First-principles data

crystal & space group & system & experiment & theory & remark & result \\
\hline
NiLa2P2 & I4/mmm & - & - & LDA & - & cell volume per atom 23.3 A^3/atom \\
Cd2BeO3 & Imm2 & - & - & PBEsol+D3(BJ) & - & cell volume per atom 12.1 A^3/atom \\
TaNO & C2/m & (001) plane strained biaxially by -0.8% & - & GGA-PBEsol & - & energy relative to the unstrained structure 2.626 meV atom⁻¹; average in-plane normal stress (+ tensile, − compressive) -3.945 GPa \\
ZnCdSeTe & I212121 & pressure: 8 GPa & - & HSE06 & - & min. optical phonon freq. at Γ (imag. as negative) 28.03 1/cm \\
2H-TaS2 & - & under uniaxial strain of -1.5% in the [11-20] direction & unstrained TaS2 (P63/mmc): a = 3.315, c = 12.06 Å (powder XRD); unstrained TaS2 (hexagonal, P63/mmc): density = 6.86 g/cm³ & r2SCAN+D3(BJ) & - & c-axis lattice parameter 12.12 angstrom; density ρ 7.110 g/cm^3; mean nearest-neighbour distance 2.457 angstrom; d_min(S–first shell) 2.457 angstrom; first-shell S bond distance (max.) 2.471 angstrom; mean transverse normal strain 0.302 % \\
H5NBr2 & Imm2 & - & - & LDA & - & cell volume per atom 14.6 A^3/atom \\
In3Zn3Pt2PdZr3 & Imm2 & - & - & r2SCAN+D3(BJ)-ATM & doubtful: it includes the strain energy of another functional's geometry & formation energy from the elements -0.60 eV atom⁻¹ \\
Nb2TaVC4 & R-3m & - & - & r²SCAN & - & density ρ 9.071 g/cm^3; mean nearest-neighbour distance 2.186 angstrom; lattice parameter along the a axis 3.120 angstrom; c-axis lattice parameter 30.34 angstrom; avg. NN distance at the Nb site (6 neighbors) 2.226 angstrom \\
InScN2 & R-3m & (0001) plane strained biaxially by +1.6% & - & HSE06 & - & computed direct gap E_g,dir 3.336 eV \\
EuPd2Pt2Ag & Imm2 & - & - & HSE06 & - & density of states within about 0.2 eV of the Fermi energy 0.461 states/eV per atom; DOS spin polarization near E_F 15.93 %; largest atomic spin magnetic moment 6.894 μ_B \\
BaAgF6 & R-3m & - & - & PET-MAD-S 1.6 (machine-learned potential) & - & formation energy from the elements -2.25 eV atom⁻¹ \\
In2Ga2P3Bi & Cmm2 & - & - & HISS+SOC & - & computed direct gap E_g,dir 0.265 eV \\
CGeSi6 & Cm & - & - & HISS & - & cell volume per atom 17.3 A^3/atom \\
ZrIrCuIn & F-43m & - & - & HSE06 & - & density of states within about 0.2 eV of the Fermi energy 0.596 states/eV per atom; average Fermi velocity 4.461 10⁵ m/s; G_Hill 47.29 GPa; Young's modulus E in the Hill approximation 129.4 GPa; elastic constant C11 196.3 GPa; elastic constant C12 148.5 GPa \\
Al2Ca2Se5 & P-3m1 & (0001) plane strained biaxially by +1.5% & - & r2SCAN+D3(BJ) & without LO-TO splitting & ω_max(Γ) 469 1/cm \\
CdKCsO2 & C2/m & - & - & rVV10 & doubtful: it includes the strain energy of another functional's geometry & formation energy from the elements -1.24 eV atom⁻¹ \\
InPdIr & C2/m & - & - & MACE-MPA-0 (machine-learned potential) & - & bulk elastic modulus 162 GPa \\
Al2Ni & Fm-3m & - & - & MS2 & doubtful & density of states within about 0.4 eV of the Fermi energy 0.381 states/eV per atom \\
Pt2NbCd & P4/mmm & - & - & BEEF-vdW & - & min. optical phonon freq. at Γ (imag. as negative) 80.90 1/cm \\
Al2Pt2LaMg & P-3m1 & - & - & r²SCAN & - & min. optical phonon freq. at Γ (imag. as negative) 69.26 1/cm \\
CdRb2F2Cl2 & I4/mmm & - & - & WC & - & formation energy from the elements -2.26 eV atom⁻¹ \\
VTl3O4 & Imm2 & under uniaxial strain of +0.75% in the [100] direction & - & r²SCAN & - & first-shell V bond distance (max.) 1.731 angstrom; mean transverse normal strain -0.254 % \\
BiAgSeS & P3m1 & - & - & GGA-PBEsol & without LO-TO splitting & ω_max(Γ) 287 1/cm \\
InMn & Pm-3m & - & - & PBEsol+DMFT & not the ground state & largest screened d-shell local moment in the paramagnetic phase 3.430 μ_B; maximum instantaneous local moment of a d shell 3.578 μ_B \\
SrRh2As2 & I4/mmm & +3.6% uniaxial strain along [001], other dimensions held & - & OFR2 & - & density of states within about 0.2 eV of the Fermi energy 0.602 states/eV per atom; energy relative to the unstrained structure 5.937 meV atom⁻¹; uniaxial stress σ (positive in tension) 3.118 GPa \\
SnCdO3 & R3c & - & - & r²SCAN & - & formation energy from the elements -1.63 eV atom⁻¹ \\
cubic V3Si & - & under uniaxial strain of -2% in the [110] direction & - & r²SCAN & - & min. optical phonon freq. at Γ (imag. as negative) 109.4 1/cm \\
Mo3WSe8 & P-6m2 & under uniaxial strain of +1.5% in the [11-20] direction & - & rVV10 & without LO-TO splitting & ω_max(Γ) 329 1/cm \\
AlCu & Pm-3m & (001) plane strained biaxially by +2.4% & - & PET-OMat-S (machine-learned potential) & without LO-TO splitting & ω_max(Γ) 246 1/cm \\
Zr3MgN & Pm-3m & - & - & LAK & - & cell volume per atom 19.0 A^3/atom \\
Mg3N2 & R-3c & under uniaxial strain of +1% in the [0001] direction & - & r²SCAN & without LO-TO splitting & ω_max(Γ) 568 1/cm \\
ScPd2Cu & P4/mmm & - & - & BEEF-vdW & - & formation energy from the elements -0.68 eV atom⁻¹ \\